Calculated properties

ordered Mg₀.₅Zn₀.₅O in C2/m, uniaxial [010] strain of +3% by PBE0 => theoretical band gap 4.42 eV; vs expt.: Mg0.5Zn0.5O (alloy): band gap = 4.5 eV (film, metastable solid solution)
cubic PbTiO3 in Pm-3m by GW (G₀W₀@PBE) => theoretical band gap 3.03 eV
B1 NaBr, uniaxial [001] strain of +3% by PBE0@PBE => theoretical smallest direct gap 5.889 eV; vs expt.: unstrained NaBr (Fm-3m): band gap = 7.1 eV
PbSi₃Ge₄ in P3m1 by GGA-PBEsol => volume 23.6 Å³/atom
ordered KSnAs₀.₅Sb₀.₅ in P3m1, +2% axial strain along [11̄00] at fixed cross-section by GLLB-SC => theoretical band gap 0.60 eV
TaSbO5 in Cmmm by GGA-PBEsol => lowest optical phonon at the zone centre (negative if imaginary) -217.4 cm⁻¹
zinc tin bromide (ZnSnBr₆), freestanding sheet, +1% equibiaxial in-plane strain by PW91 => electron affinity 5.24 eV
Al2AsSb in P-4m2 by r2SCAN+D3(BJ) => hole mass (harmonic mean over directions) 0.229 m_e, shear modulus (Hill average) 38.16 GPa, Young's modulus (Hill average) 96.17 GPa, elastic constant C11 125.4 GPa, elastic constant C12 25.97 GPa
hafnium tin sulfide (HfSnS₄) in Imma, (010) plane strained biaxially by -1.5% by GGA-PBE => volume 23.6 Å³/atom
intermetallic WMoIrPt in Pmm2, +2% axial strain along [001] at fixed cross-section by SCAN => density of states within about 0.2 eV of the Fermi level 0.441 states/eV per atom, mean Fermi velocity 6.013 10⁵ m/s, energy relative to the unstrained cell 11.23 meV/atom, uniaxial stress, positive in tension 11.79 GPa
ZrTiO4 in Cm, +2.4% biaxial strain in the (010) plane by rigid-ion Morse (force field) => volume 14.1 Å³/atom
lead zirconium titanium oxide (Pb₃ZrTi₂O₉) in P4mm, +1.5% (001) biaxial strain, out-of-plane dimension fixed by SevenNet-l3i5 (machine-learned potential) => energy relative to the unstrained cell 4.909 meV/atom, mean in-plane stress, positive in tension 3.488 GPa
intermetallic Ag₂CoAl in P3m1, pressure: 2.5 GPa by r²SCAN => lattice constant a 2.810 Å, lattice constant c 8.635 Å, density 8.482 g/cm³, mean distance to the nearest neighbour 2.581 Å, mean distance from the Co site to its 3 nearest neighbours 2.430 Å
TaBGe₂ in R3m by PET-OMat-S (machine-learned potential) => energy of formation 0.50 eV/atom
Hf₂VCN₂ in P3m1 by GGA-PBE => density 11.29 g/cm³, mean distance to the nearest neighbour 2.181 Å, lattice constant a 3.174 Å, lattice constant c 7.552 Å, mean distance from the Hf site to its 6 nearest neighbours 2.249 Å
ordered Cd₀.₄Zn₀.₆Se₀.₂Te₀.₈ in Imm2 by Stillinger-Weber (force field) (remark: without LO-TO splitting) => top optical phonon 294 cm-1
strontium chloride (SrCl₂) in Pnnm, constrained to the CaCl₂ lattice by GW (G₀W₀@PBE) => theoretical band gap 8.15 eV; vs expt.: unstrained SrCl2 (Fm-3m): band gap = 7.5 eV
copper manganese indium telluride (CuMn₂InTe₄) in I4̄2m by PBEsol+U => theoretical smallest direct gap 1.018 eV
intermetallic Ir₁₁Ni in P6̄m2 by SevenNet-l3i5 (machine-learned potential) => volume 14.4 Å³/atom
tantalum titanium silicide (TaTi₃Si₄) in Pm by DFT-LDA => energy of formation -0.80 eV/atom
Cu2O in Pn-3m by PBE+D3(BJ) => theoretical band gap 0.43 eV; vs expt.: band gap = 2.17 eV (300 K, direct)
tin cadmium oxide (SnCdO₂) in Cm, constrained to the SnGeO₂ lattice by r²SCAN => theoretical smallest direct gap 1.198 eV
nickel zinc indium phosphide (NiZnInP) in P3m1 by GGA-PBE => volume 17.6 Å³/atom
tantalum niobium selenide (TaNbSe₅) in P2/m by GGA-PBEsol => energy of formation -0.37 eV/atom